Simulation summary

RbNaPtH2 (space group R3m); PBEsol; computed smallest direct gap 1.851 eV
SrCa3S4 (space group P4/mmm), -1.5% uniaxial strain along [110]; r2SCAN+D3(BJ); computed smallest direct gap 2.745 eV
Al1 B1 N2 (space group No. 160), uniaxial strain ∥ [0001]: +1.6%, transverse dimensions constant; r2SCAN; computed smallest direct gap 4.557 eV
PF5 (pentafluorophosphorane) (space group No. 194), under 0.5 GPa; HSE06+D3; computed smallest direct gap 10.07 eV
CsAlSi (space group P-6m2), on the lattice of RbAlSi; r2SCAN; computed smallest direct gap 0.785 eV
3R-MoS2 (space group R3m), +3% uniaxial strain along [11-20], other dimensions held; B3LYP; computed smallest direct gap 2.455 eV
SnGeSi (space group C2/m); HSE06; computed smallest direct gap 0.839 eV
In1 N8 Sc6 Y1 (space group No. 65); GW (G₀W₀@HSE06); computed smallest direct gap 1.589 eV
Ca2 S1 Se1 (space group No. 123), ε_biax = -1.5% in the (001) plane; r2SCAN0; computed smallest direct gap 4.145 eV
wurtzite GaP (space group P63mc), +3% biaxial strain in the (11-20) plane; HSE06; computed smallest direct gap 2.077 eV [experimental value: GaP (P63mc): band gap 2.19 eV (nanostructure, film, 10 K, photoluminescence excitation)]
Cs1 Ge2 K1 Pd1 (space group No. 187); SCAN; computed smallest direct gap 0.542 eV
As2 Au3 Cs1 Rb2 (space group No. 166); evGW0@r2SCAN; computed smallest direct gap 1.906 eV
Ba3 S4 Sr1 (space group No. 166); PBEsol; computed smallest direct gap 2.229 eV
Cd1 Hg1 Se2 (space group No. 156); HSE06; computed smallest direct gap 0.552 eV
zinc-blende SiGe (space group No. 216), +0.5% axial strain in the [110] direction; HSEsol; computed smallest direct gap 2.464 eV
Cd1 Hg1 S4 Zn2 (space group No. 8), +0.75% axial strain in the [010] direction; GW (G₀W₀@HSE06); computed smallest direct gap 2.360 eV
CdAs2 (cadmium diarsenide) (space group No. 98), under 3 GPa; HSE06@PBE; computed smallest direct gap 1.423 eV
Cd2 S3 Te1 Zn2 (space group No. 160), biaxially strained by -3% in the (0001) plane, cell otherwise fixed; HSE06; computed smallest direct gap 0.417 eV
RbLiCdO2 (space group C2/m), +3% biaxial strain in the (001) plane; r2SCANh; computed smallest direct gap 2.410 eV
I1 Li2 O6 Y1 (space group No. 148), under 16 GPa; HSE12+SOC; computed smallest direct gap 6.333 eV
InGa2Al3As6 (space group P3m1), on the lattice of InGa2Al3P6; DD-RSH-CAM; computed smallest direct gap 1.701 eV
InTe (space group R3m); r2SCAN+D4; computed smallest direct gap 0.756 eV [experimental value: InTe (I4/mcm): band gap 0.22 eV (polycrystal, optical absorption)]
CaCdBr2 (space group R-3m); evGW0@r2SCAN; computed smallest direct gap 4.883 eV
Br1 Ca1 Cl1 H2 O2 Sr1 (space group No. 8); DD-r2SCANH; computed smallest direct gap 7.874 eV